Calculated properties

HfVF6 (Fm-3m) by TASK → magnetic moment 0.38 μB per atom
SnSSe (Ima2), Ima2 order with 57% unlike pairs by RPA@r²SCAN → energy relative to the Ima2 ordering with 71% unlike pairs -3.677 meV atom⁻¹
Hf3Zr3PtSb2 (P-62m), +2% biaxial strain in the (0001) plane, other dimensions held by optB88-vdW → DOS near E_F (about ±0.2 eV) 0.629 states/eV per atom
rhombohedral Al4 Ni1 Pt2 (R-3m, No. 166) by HSE06 → ΔE_f -1.01 eV per atom
monoclinic H7 Sr1 Ta1 (P2_1/m, No. 11), at 9 GPa by r2SCAN → cell volume per atom 8.6 Å³/atom
tetragonal Co1 Ta4 W5 (P4/mmm, No. 123) by r2SCAN → DOS near E_F (about ±0.2 eV) 0.510 states/eV per atom, spin polarisation near the Fermi level 8.52 %, highest spin moment of any atom 1.810 μ_B
La6P2SbAs3 (Cm) by r²SCAN+D3(BJ)-ATM → DOS near E_F (about ±0.4 eV) 0.118 states/eV per atom
cubic Ag1 Cu4 Ta1 (F-43m, No. 216), in the TaRhCu4 lattice by r2SCAN → Voigt-Reuss-Hill Poisson ratio ν_VRH 0.305, longitudinal wave velocity of the polycrystalline aggregate 5.493 km/s, polycrystalline transverse sound velocity 2.909 km/s, θ_D from elastic constants 416.3 K
monoclinic Au2 Ga5 In1 Sr2 (C2, No. 5), in the Sr2Zn2InGa5 lattice by HSE06 → theoretical energy gap 0.00 eV
tetragonal Br1 Cl4 Cs2 I1 Mo1 (I4mm, No. 107) by PBEsol → cell volume per atom 32.0 Å³/atom
trigonal As4 B1 Ga3 (P3m1, No. 156) by LDA → ΔE_f -0.09 eV per atom
monoclinic Co1 Fe3 Mn2 (C2/m, No. 12), under biaxial strain of +0.8% in the (001) plane by MEAM (force field) → E_strain 0.962 meV atom⁻¹, mean biaxial stress (tension positive) 1.679 GPa
Cr3In (Pm-3n) by r2SCAN → D_calc 8.388 g/cm3, ⟨d_NN⟩ 2.445 angstrom, length of lattice vector a 4.751 angstrom, ⟨d⟩ from the In site to its 12 NNs 2.656 angstrom
orthorhombic Co1 Ni1 (Pmma, No. 51), at 5 GPa by LDA → magnetic moment 1.13 μB per atom [expt.: Co1 Ni1 (alloy, Fm-3m) at ambient pressure: saturation moment per atom 1.235 μB (magnetic induction)]
cubic cadmium polonide (CdPo) (F-43m, No. 216) by PET-MAD-S 1.6 (machine-learned potential) (remark: without LO-TO splitting) → maximum zone-center phonon frequency (no LO-TO splitting) 124 1/cm
Pd12AuPb3 (P4/mmm) by r2SCAN → DOS near E_F (about ±0.4 eV) 0.694 states/eV per atom
trigonal Ba1 Mo1 O8 V2 (P-3m1, No. 164) by r2SCAN → magnetic moment 0.17 μB per atom
rhombohedral C4 Cr1 Ti1 V2 (R3m, No. 160), under biaxial strain of -0.75% in the (0001) plane by PBEsol → DOS near E_F (about ±0.2 eV) 0.468 states/eV per atom, E_strain 1.974 meV atom⁻¹, mean biaxial stress (tension positive) -4.917 GPa
tetragonal tin monoselenide (SnSe) (I4/mmm, No. 139) by OFR2 (remark: doubtful) → n(589 nm) 4.668 [expt.: SnSe (Pnma): refractive index 3.595 (long-wavelength limit, n infinity)]
tetragonal Ba1 Pd2 Si2 (P4/nmm, No. 129) by PBEsol → elastic stiffness coefficient c33 85.78 GPa, elastic stiffness coefficient c44 53.38 GPa, Voigt-Reuss-Hill Poisson ratio ν_VRH 0.318, longitudinal wave velocity of the polycrystalline aggregate 4.254 km/s, polycrystalline transverse sound velocity 2.199 km/s, θ_D from elastic constants 273.0 K
hexagonal Mg2 O5 Y2 (P6_3/mmc, No. 194) by HSE06 → electron effective mass m* 0.44 m0
tetragonal Cu1 Hf1 Nb2 (P4/mmm, No. 123) by r2SCAN → lowest Γ-point phonon frequency excluding acoustic modes (imaginary reported as negative) 82.81 1/cm
Ti3Ta5 (P4/mmm) by PBEsol (remark: doubtful) → k (589 nm) 2.466
W2CoPt (Pmmm) by PBEsol → Voigt-Reuss-Hill Poisson ratio ν_VRH 0.314, longitudinal wave velocity of the polycrystalline aggregate 5.159 km/s, polycrystalline transverse sound velocity 2.687 km/s, θ_D from elastic constants 371.3 K
trigonal Ge7 Si1 Sn8 (P3m1, No. 156) by TM → DOS near E_F (about ±0.4 eV) 0.145 states/eV per atom
L12 Pt3Sn, uniaxial strain ∥ [111]: +1% by HSE06 → cell volume per atom 16.2 Å³/atom [expt.: unstrained Pt3Sn (Pm-3m): volume 16.00 Å³/atom (diffraction)]
monoclinic Al4 As2 Ga1 In1 P4 (Cm, No. 8), ε = +4.5% along [001], all other strain components zero by PBEsol → theoretical energy gap 1.24 eV
rhombohedral B2 C1 Pu1 (R-3m, No. 166), under biaxial strain of +3% in the (10-10) plane by PBEsol → cell volume per atom 11.4 Å³/atom
orthorhombic Ru7 Ti2 (Fmmm, No. 69), in the Ti2Al7 lattice by rMS-RPBEl → DOS near E_F (about ±0.2 eV) 1.509 states/eV per atom
tetragonal Fe5 Ga4 Si1 (P4/mmm, No. 123), in the Fe5Al4Si lattice by HSE06 → magnetic moment 0.59 μB per atom
orthorhombic Fe3 Ir2 Ni6 Pd1 (Pmm2, No. 25) by HSE06 → magnetic moment 1.43 μB per atom
PuI3, sheet by PBEsol+U → theoretical energy gap 1.66 eV